{"formula": "Nb5W", "sg": "No. 123", "xc": "MACE-MPA-0 (machine-learned potential)", "elastic modulus C11 [GPa]": 310.6, "elastic modulus C12 [GPa]": 138.9, "elastic modulus C13 [GPa]": 127.3, "elastic modulus C33 [GPa]": 284.5, "elastic modulus C44 [GPa]": -3.73}
{"formula": "CsKCa2Sb2", "sg": "No. 99", "xc": "GGA-PBEsol", "low-frequency dielectric constant": 12.9}
{"formula": "MgHg2S3", "sg": "No. 9", "xc": "GGA-PBEsol", "electron effective mass m* [m_0]": 0.09}
{"formula": "FeN3O3Br", "sg": "No. 186", "case": "P = 3 GPa", "xc": "r2SCAN+rVV10", "volume [Å^3/atom]": 14.8}
{"formula": "CuZrF6", "sg": "R-3", "xc": "GGA-PBEsol", "net spin moment [μ_B/atom]": 0.12}
{"formula": "EuPd3B", "sg": "No. 221", "xc": "GGA-PBEsol", "N(E) within ~0.2 eV of EF [states/eV per atom]": 2.031, "spin polarization near EF [%]": 62.33, "maximum local spin moment [Bohr magnetons]": 6.446}
{"formula": "Au2CdPbS3Te", "sg": "No. 8", "case": "same cell size and shape as Ag2CdPbS3Te", "xc": "HSE06 hybrid DFT", "remark": "doubtful: a control may not isolate what it is meant to, or may not be quite as described", "N(E) within ~0.2 eV of EF [states/eV per atom]": 0.292}
{"formula": "fcc Ar", "sg": "No. 225", "case": "P = 6 GPa", "experiment": "Ar (Fm-3m) at ambient pressure: band gap 14.2 eV (exciton series limit in absorption and reflection)", "xc": "r2SCAN+D3(BJ)", "calculated smallest valence-to-conduction band gap at the same k-point [eV]": 10.39}
{"formula": "Mg2ScTaO6", "sg": "No. 146", "xc": "r2SCAN meta-GGA", "volume [Å^3/atom]": 11.0}
{"formula": "Ni2In3", "sg": "No. 164", "case": "-2.4% axial strain in the [0001] direction", "experiment": "unstrained Ni2In3 (P-3m1): volume 17.65 Å³/atom (diffraction)", "xc": "CHGNet 0.3.0 (machine-learned potential)", "volume [Å^3/atom]": 18.1}
{"formula": "Cu4Ga4Se7Te", "sg": "No. 156", "xc": "TASK", "N(E) within ~0.4 eV of EF [states/eV per atom]": 0.462}
{"formula": "Co5Pd3", "sg": "No. 160", "xc": "PBEsol+DMFT", "maximum long-time d-shell magnetic moment in the paramagnetic phase [Bohr magnetons]": 1.815, "maximum equal-time d-shell moment [Bohr magnetons]": 1.964}
{"formula": "Ti7Te", "sg": "Fm-3m", "case": "at 6 GPa", "xc": "HSE06 hybrid DFT", "calculated energy gap [eV]": 0.00}
{"formula": "Ti4AlC2O", "sg": "No. 187", "xc": "GGA-PBEsol", "bulk modulus K [GPa]": 182}
{"formula": "In4Al3NAs6", "sg": "R3m", "case": "on the lattice of Ga4Al3NAs6", "xc": "HSE06 hybrid DFT", "calculated energy gap [eV]": 0.00}
{"formula": "ZrNi2Al5", "sg": "No. 139", "xc": "HSE06 hybrid DFT", "heat of formation [eV/atom]": -0.68}
{"formula": "MnFe2PdPt2", "sg": "No. 99", "xc": "r2SCAN meta-GGA", "remark": "not the ground state", "volume [Å^3/atom]": 14.2}
{"formula": "BaBiSeS", "sg": "R3m", "case": "on the lattice of CaBiSeS", "xc": "WC", "N(E) within ~0.2 eV of EF [states/eV per atom]": 0.475, "average Fermi velocity [10⁵ m/s]": 4.993}
{"formula": "Pt5AgSe", "sg": "P4/mmm", "xc": "HSE06 hybrid DFT", "heat of formation [eV/atom]": -0.03}
{"formula": "CsRbCa2Sb2", "sg": "No. 99", "xc": "PET-OMat-S (machine-learned potential)", "elastic modulus C44 [GPa]": 5.89, "Poisson's ratio (Voigt–Reuss–Hill average)": 0.280, "polycrystalline longitudinal sound velocity [km/s]": 2.877, "transverse elastic wave velocity in the polycrystal [km/s]": 1.592, "Debye temperature from elastic constants [K]": 150.7}
{"formula": "Ir8Si", "sg": "No. 139", "case": "same cell size and shape as Ni8Si", "xc": "HSE06 hybrid DFT", "N(E) within ~0.2 eV of EF [states/eV per atom]": 0.660}
{"formula": "Cu3AuZn", "sg": "No. 15", "xc": "r2SCAN meta-GGA", "N(E) within ~0.2 eV of EF [states/eV per atom]": 0.284}
{"formula": "SrLaAgZn", "sg": "No. 8", "xc": "PET-MAD-S 1.6 (machine-learned potential)", "bulk modulus K [GPa]": 37}
{"formula": "Ti3Pd5", "sg": "No. 123", "xc": "r2SCAN meta-GGA", "elastic modulus C33 [GPa]": 271.6, "elastic modulus C44 [GPa]": 62.33, "Poisson's ratio (Voigt–Reuss–Hill average)": 0.376}
{"formula": "Pb2ZrTiO6", "sg": "No. 123", "xc": "PBEsol+U", "calculated smallest valence-to-conduction band gap at the same k-point [eV]": 2.017}
{"formula": "Mn3FePt4", "sg": "No. 123", "case": "same cell size and shape as Mn3FeCo4", "xc": "HSE06 hybrid DFT", "calculated energy gap [eV]": 0.00}
{"formula": "Mg4CdHgS6", "sg": "No. 1", "xc": "MN15-L", "remark": "doubtful", "directional harmonic mean hole mass ⟨1/mh*⟩⁻¹ [m_0]": 1.158}
{"formula": "IrAlO4", "sg": "No. 47", "case": "Pmmm-type order, 0% pairs of dissimilar atoms", "xc": "GGA-PBEsol", "calculated energy gap [eV]": 0.00}
{"formula": "L12 Fe3Pt", "sg": "Pm-3m", "xc": "MEAM (force field)", "relative energy vs. the P2/m polymorph [meV/atom]": -46.14}
{"formula": "orthorhombic Bi2Se3", "sg": "Pnma", "case": "+1.5% biaxial strain in the (001) plane", "experiment": "unstrained Bi2Se3 (rhombohedral, R-3m): band gap 0.3 eV (single crystal)", "xc": "TASK", "calculated smallest valence-to-conduction band gap at the same k-point [eV]": 1.769}
{"formula": "PbSi5C3Ge3", "sg": "No. 156", "xc": "r2SCAN meta-GGA", "heat of formation [eV/atom]": 0.26}
{"formula": "RbK2Cu3As2", "sg": "No. 166", "xc": "DD-PBE0+SOC", "calculated energy gap [eV]": 2.12}